First-principles data

With vdW-DF3-opt2, we obtain for CsIrTe2 (P63/mmc, No. 194) an E_form of -0.48 eV atom⁻¹. With DFT (PBEsol), we obtain for Pb2Sn2HgS5 (Cm) an atomic volume of 24.5 Å³/atom. Calculations on MgGeP2 (I-42d, No. 122) with hybrid DFT (HSE06) yield a minimum optical phonon frequency ω_min at the Γ point (imaginary modes negative) of 115.0 cm^-1. With SG4, we obtain for RbAgSb2S4 (C2, No. 5) a mh* (harmonic average over directions) of 0.571 m0. Calculations on Nb6PtGa (Pm-3, No. 200) with PET-OMat-S (machine-learned potential) (remark: without LO-TO splitting) yield a highest Γ-point phonon frequency of 259 cm^-1. With DFT (PBEsol), we obtain for KNaLiVSe4 (I-4, No. 82) (remark: doubtful) a mean electronic dielectric constant ε∞ of 6.340 and a static refractive index n(0) averaged over directions of 2.518. Calculations on TaCo4Al5 (P4/mmm, No. 123) with DFT (PBEsol) (remark: without LO-TO splitting) yield a highest Γ-point phonon frequency of 412 cm^-1. With hybrid DFT (HSE06), we obtain for ZnGaAl (F-43m, No. 216) a minimum optical phonon frequency ω_min at the Γ point (imaginary modes negative) of 155.2 cm^-1. Calculations on Ti2WNi (Fm-3m) (+1.5% uniaxial strain along [001], other dimensions held) with LDA (VWN) yield a DOS within ~0.2 eV of EF of 0.532 states/eV per atom and a mean carrier speed at the Fermi energy of 2.997 10⁵ m/s. With HSE06+D3(BJ), we obtain for CdI2-type HfS2 (at 1.5 GPa) a calculated energy band gap of 1.63 eV. In experiments on HfS2 (P-3m1) at ambient pressure, the band gap is 1.9 eV. Calculations on Pt2CuZn (Cmmm) with DFT (PBEsol) yield a Poisson's ratio from the Hill-averaged bulk and shear moduli of 0.354, a polycrystalline P-wave velocity of 4.405 km s⁻¹, an isotropic aggregate VS of 2.096 km s⁻¹ and a Debye characteristic temperature from elastic data of 294.3 K. With HISS, we obtain for AgLa2Y (I-4m2, No. 119) a calculated energy band gap of 0.00 eV. With DFT (PBEsol), we obtain for Tl3AsSe3 (R3m, No. 160) (at 1.5 GPa) an atomic volume of 26.4 Å³/atom. In the lab, Tl3AsSe3 (R3m) at ambient pressure shows a volume of 28.50 Å³/atom (diffraction). Calculations on NaMoGa2F6 (Fm-3m) with HISS yield a calculated energy band gap of 3.19 eV. With hybrid DFT (HSE06), we obtain for Heusler HfPd2Sn (under biaxial strain of +1.6% in the (001) plane) an atomic volume of 17.6 Å³/atom. With HSE06+BSE, we obtain for FrCs3I4 (Cmmm, No. 65) a refractive index at 589 nm including excitonic effects of 1.891.